First-principles data

1. TiSiC2 in P3m1: GGA-PBE mean electron effective mass 0.92 m_e
2. Ti2GaAl in Cmmm, +1.5% uniaxial strain along [010], other dimensions held: PET-OMat-S (machine-learned potential) energy relative to the unstrained cell 1.960 meV/atom, uniaxial stress, positive in tension 2.603 GPa
3. c-Si: MACE-MPA-0 (machine-learned potential) volume 20.4 Å³/atom; vs lab value: volume 20.02 Å³/atom (298 K, diffraction)
4. barium lead zirconium oxide (BaPbZr2O6) in Pmm2, ε_biax = -3% in the (001) plane, all other strains zero: mBJ computed smallest direct gap 4.546 eV
5. β-Si3N4 in P63/m, +0.5% biaxial strain in the (0001) plane: GGA-PBE strain normal to the (0001) plane -0.198 %
6. lead tin titanium oxide (Pb2SnTiO6) in P4mm: GGA-PBEsol lowest optical phonon at the zone centre (negative if imaginary) -90.95 cm⁻¹, mean electronic relative permittivity 6.768
7. ordered CaZr0.5Ti0.5O3 in Amm2: GGA-PBEsol density 4.056 g/cm³, mean distance to the nearest neighbour 2.002 Å, lattice constant a 3.904 Å, lattice constant b 7.828 Å, lattice constant c 8.448 Å, shortest distance from Ti to another atom 1.780 Å
8. intermetallic Ru2NiAgAl4 in R-3m: GGA-PBE density 7.174 g/cm³, mean distance to the nearest neighbour 2.532 Å, lattice constant a 4.265 Å, lattice constant c 21.01 Å, mean distance from the Ni site to its 8 nearest neighbours 2.556 Å
9. ZrC in P63mc: LAK computed smallest direct gap 1.192 eV
10. hafnium vanadium nitride (HfVN2) in R-3m: r²SCAN density 10.51 g/cm³, mean distance to the nearest neighbour 2.156 Å, lattice constant a 3.100 Å, lattice constant c 14.66 Å, mean distance from the Hf site to its 6 nearest neighbours 2.189 Å
11. zirconium hafnium tin telluride (Zr2HfSnTe8), nanosheet: GGA-PBEsol (remark: doubtful) density of states within about 0.2 eV of the Fermi level 0.311 states/eV per atom
12. intermetallic ZnTiIr2 in Fm-3m: GGA-PBE formation energy -0.69 eV/atom